DFT-r2SCAN gives Al4NP3 (space group Amm2) (remark: without LO-TO splitting) a highest optical phonon frequency at Γ of 563 cm^-1.
DFT-HSE06 predicts that monoclinic HfWS2Se2 (space group C2/m) (on the lattice of HfTiS2Se2) has a calculated band gap E_g of 0.00 eV.
DFT (LDA) gives trigonal TiMoTaSe6 (space group P3m1) (remark: doubtful: it includes the strain energy of another functional's geometry) a heat of formation of -0.79 eV per atom.
DFT (LDA) predicts that Nb2Ta (space group C2/m) has an electronic DOS in a window of about ±0.2 eV centered on the Fermi energy of 1.380 states/eV per atom and a Fermi-surface average of v_F of 4.848 10⁵ m/s.
MACE-MPA-0 (machine-learned potential) gives tetragonal CuInSiTe4 (space group I-4) a c44 of 20.53 GPa, a Poisson's ratio (Voigt–Reuss–Hill average) of 0.280, an aggregate compressional wave velocity V_P of 2.966 km/s, a v_t (polycrystal) of 1.639 km/s and a Debye temperature derived from elastic moduli of 170.8 K.
MACE-MPA-0+D3(BJ) (machine-learned potential) predicts that trigonal Hf2SnS2Se4 (space group P3m1) has a lowest optical-branch frequency at the BZ center (negative for an imaginary mode) of 16.18 cm^-1.
PET-OMat-S (machine-learned potential) predicts that LaCdGa2Al (space group I-4m2) has a polycrystalline shear modulus in the Voigt-Reuss-Hill approximation of 32.79 GPa, an isotropic Young's modulus in the Voigt–Reuss–Hill (VRH) scheme of 84.16 GPa, a c11 of 102.5 GPa, a c12 of 37.43 GPa, a c13 of 50.65 GPa and a c33 of 101.3 GPa.
SevenNet-l3i5+D3(BJ) (machine-learned potential) predicts that Rb2NaNbO4 (space group I-42m) has a heat of formation of -2.10 eV per atom.
DFT-r2SCAN gives Co2Sn2Ge (space group P-3m1) (on the lattice of Co2Al2Ge) a lowest optical-branch frequency at the BZ center (negative for an imaginary mode) of 158.0 cm^-1.
DFT-r2SCAN gives trigonal CoNiW2Sb4 (space group P-3m1) a V/N of 18.5 Å³/atom.
OFR2 gives Mg4TeS2Se (space group Pmm2) a calculated band gap E_g of 1.98 eV.
DFT-PBEsol gives orthorhombic Tl2PdCl3Br (space group Amm2) a V/N of 30.3 Å³/atom.
In experiments on NbC (Fm-3m), the volume is 11.16 Å³/atom (diffraction). OFR2 gives hexagonal columbium carbide (NbC) (space group P-6m2) a V/N of 11.5 Å³/atom.
DFT-r2SCAN predicts that Hf2AgIn (space group P4/mmm) has an electrical resistivity at 300 K of 26.0 micro-ohm cm.
HSE03 predicts that tetragonal ZrTiCu2Si4 (space group P4mm) has an electronic DOS in a window of about ±0.2 eV centered on the Fermi energy of 0.382 states/eV per atom.
MS-B86bl gives Mg4InSn (space group P4/mmm) a V/N of 26.5 Å³/atom.
DFT-PBEsol gives tetragonal NaCdPS4 (space group I-4) a lowest optical-branch frequency at the BZ center (negative for an imaginary mode) of 30.04 cm^-1, a mean high-frequency relative permittivity of 4.364, a long-wavelength index of refraction (isotropic average) of 2.089 and an optical anisotropy Δn (n_e − n_o) of -0.008.
PET-OMat-S (machine-learned potential) gives hexagonal ScInSe2 (space group P63/mmc) (-2% biaxial strain in the (0001) plane) (remark: without LO-TO splitting) a highest optical phonon frequency at Γ of 290 cm^-1.
DFT-r2SCAN predicts that orthorhombic Sr2Au4ZnGaIn2 (space group C222) has a V/N of 23.2 Å³/atom.
DFT-PBEsol gives cubic Mo6GeSi (space group Pm-3) a lowest optical-branch frequency at the BZ center (negative for an imaginary mode) of 142.1 cm^-1, a λ_e-ph of 0.431 and an electronic mean free path at T = 300 K of 7.119 nm.
GW (G₀W₀@HSE06) predicts that Cs2SrMgBr6 (space group Fm-3m) has a calculated band gap E_g of 6.79 eV.
Experimentally, unstrained HfSiO4 (amorphous) has a band gap of 6.0 eV. DD-RSH-CAM gives hexagonal hafnium(IV) silicate (HfSiO4) (space group P63mc) (on the lattice of TiSiO4) a calculated band gap E_g of 9.60 eV.
DFT-PBEsol predicts that tetragonal HfAgCu (space group I4mm) has a mean ρ_0 × λ over crystal directions of 19.11 10⁻¹⁶ Ω m², a basal-plane ρλ of 14.78 10⁻¹⁶ Ω m², an out-of-plane (c-axis) ρλ product of 46.09 10⁻¹⁶ Ω m² and a Poisson's ratio (Voigt–Reuss–Hill average) of 0.400.
DFT-HSE06 gives NbW2AlN4 (space group P3m1) a calculated band gap E_g of 0.00 eV.
PET-MAD-S 1.6 (machine-learned potential) predicts that AgCu2PTe4 (space group I-42m) (remark: without LO-TO splitting) has a highest optical phonon frequency at Γ of 299 cm^-1.
vdW-DF3-opt2 gives monoclinic In4Al2NSbAs4 (space group Pm) a V/N of 25.3 Å³/atom.
DFT-PBEsol predicts that monoclinic LaYTe2F2 (space group P2/m) (remark: doubtful) has a mean high-frequency relative permittivity of 7.673 and a long-wavelength index of refraction (isotropic average) of 2.770.
DFT-r2SCAN predicts that AgTaCl6 (space group R-3) (+0.75% biaxial strain in the (0001) plane) (remark: without LO-TO splitting) has a highest optical phonon frequency at Γ of 376 cm^-1.
DFT-PBEsol predicts that tetragonal ScAgCr2O8 (space group I-4m2) (at 2.5 GPa) has a V/N of 11.9 Å³/atom.
Stillinger-Weber (force field) gives rhombohedral CdZn4S5 (space group R3m) a V/N of 20.7 Å³/atom.
DFT-HSE06 predicts that orthorhombic Cd3S2Se (space group Immm) (at 0.5 GPa) (remark: without LO-TO splitting) has a highest optical phonon frequency at Γ of 241 cm^-1.
DFT-PBEsol gives tetragonal MoNi3 (space group I4/mmm) (on the lattice of MoPt3) a net spin moment of 0.00 μB/atom.